We ran PBEsol on Sr₂ScO₃H (space group No. 107) (lattice fixed to that of Sr₂AlO₃H) and found that its lowest zone-centre optic mode frequency (negative when imaginary) is 125.1 cm^-1, its mean electronic dielectric constant ε_∞ is 4.314, its isotropically averaged refractive index n(λ → ∞) is 2.077 and its extraordinary minus ordinary refractive index is -0.037.

We ran HSE06 on SrCa₃O₄ (space group No. 221) (+1% (001) biaxial strain) and found that its calculated smallest direct gap is 4.945 eV.

We ran r²SCAN on SrPbSb₂O₄Cl₂ (space group No. 38) and found that its lowest zone-centre optic mode frequency (negative when imaginary) is 73.07 cm^-1.

We ran HSE06 on Cs₂LiInCl₆ (space group No. 164) and found that its calculated energy band gap is 5.08 eV.

We ran r²SCAN on Ca₃PbF₈ (space group No. 221) (+1.6% (001) biaxial strain) (remark: without LO-TO splitting) and found that its highest-frequency Γ mode without LO–TO splitting is 388 cm^-1.

When CsAgMgTe₂ (space group No. 119) (lattice fixed to that of CsAgCdTe₂) is calculated with HSE06, the calculated energy band gap is 2.46 eV.

When Ac2O3 (space group P-3m1) (at 16 GPa) is calculated with r2SCAN+rVV10, the cell volume per atom is 16.0 Å^3/atom. As measured, Ac2O3 (P-3m1) at ambient pressure has a volume of 18.16 Å³/atom (diffraction).

We ran r²SCAN on WTi5C3N3 (space group P4mm) and found that its crystal density is 7.039 g/cm^3, its avg. NN distance r_NN is 2.121 Å, its cell length a is 3.025 Å, its unit-cell parameter c is 12.92 Å and its mean distance d_avg of the 6 nearest atoms from the W site is 2.153 Å.

When Rb₂ScO₆Cl (space group No. 225) is calculated with MACE-MPA-0 (machine-learned potential) (remark: without LO-TO splitting), the highest-frequency Γ mode without LO–TO splitting is 494 cm^-1.

When L12 VNi₃ is calculated with r²SCAN, the near-E_F spin polarization is 76.69 %, the highest Γ-point phonon frequency of the simulation cell is 281.9 cm^-1 and the maximum atom-resolved spin moment is 1.116 μB.

We ran PBEsol on LiCuTe (space group No. 216) and found that its calculated smallest direct gap is 1.060 eV.

When LaMoN₃ (space group No. 26) (under uniaxial strain of +1.6% in the [010] direction) is calculated with r²SCAN, the distance from Mo to its farthest first-shell neighbor is 1.998 Å.

When HfZrMoN₂ (space group No. 160) is calculated with PBEsol, the elastic stiffness c33 is 409.1 GPa, the elastic stiffness c44 is 87.51 GPa, the isotropically averaged Drude plasma energy is 4.635 eV, the in-plane Drude plasma frequency is 4.362 eV, the c-axis Drude plasma frequency is 5.137 eV and the (ρλ)_avg over directions is 11.65 10⁻¹⁶ Ω m².

When BeZnSnSiP₄ (space group No. 82) is calculated with LDA, the electron effective mass is 0.30 m_e.

When BaCaOS (space group No. 186) is calculated with PBEsol+U+D4, the lowest zone-centre optic mode frequency (negative when imaginary) is 50.01 cm^-1, the mean electronic dielectric constant ε_∞ is 4.078, the isotropically averaged refractive index n(λ → ∞) is 2.019 and the extraordinary minus ordinary refractive index is -0.011.

We ran HSE12s on Rh2PdZn3 (space group P4/mmm) and found that its calculated energy band gap is 0.00 eV.